Calculated properties

Mo4InGeC2 in P-6m2; PET-MAD-S 1.6 (machine-learned potential); volume: 14 Å³ per atom
Ca4AuCu in I422, -2% biaxial strain in the (001) plane; PBEsol; volume: 27 Å³ per atom
In2Ga3As3Bi2 in R3m; r2SCAN (remark: without LO-TO splitting); highest zone-center phonon: 241 cm⁻¹
TaNbCSe2 in P3m1; PBEsol+DMFT; largest lasting moment of a d shell in the paramagnet: 0.000 μB; largest instantaneous moment of a d shell: 1.672 μB; mass enhancement of the quasiparticles: 1.029
Sn2Ge5Si in P3m1, uniaxial strain ∥ [0001]: -3%; PBEsol (remark: without LO-TO splitting); highest zone-center phonon: 384 cm⁻¹
TiSiC2 in R3m, (0001) biaxial strain, ε = -1%; HSE06; volume: 11 Å³ per atom
Sc-Co-Fe compound Sc5Co4Fe in P4/mmm; r²SCAN+rVV10; volume: 16 Å³ per atom
Na2ZrSe3 in C2/m; r2SCAN; lattice constant a: 6.954 Å; lattice constant b: 12.06 Å; lattice constant c: 7.248 Å; density: 4.321 g/cm³; mean distance to the nearest neighbour: 2.773 Å; β of the conventional cell: 108.9 °; vs experimental value: a = 6.952, b = 12.01, c = 7.257 Å (single crystal, single-crystal X-ray diffraction, on the paper's own axes)
Y-Au-Sn compound YAu2Sn in I4/mmm; HSE06; formation energy: -0.7 eV per atom
InGa2BP4 in R3m, ε_biax = +1% in the (0001) plane, all other strains zero; HSE06; calculated band gap: 0.8 eV
aluminum oxide (Al2O3) in R3m, (0001) biaxial strain, ε = -1.5%; PET-MAD-S 1.6 (machine-learned potential); energy relative to the unstrained cell: 7.720 meV/atom; mean in-plane stress, positive in tension: -9.409 GPa
Ta-Nb compound Ta3Nb in Cmcm; PBEsol (remark: without LO-TO splitting); highest zone-center phonon: 195 cm⁻¹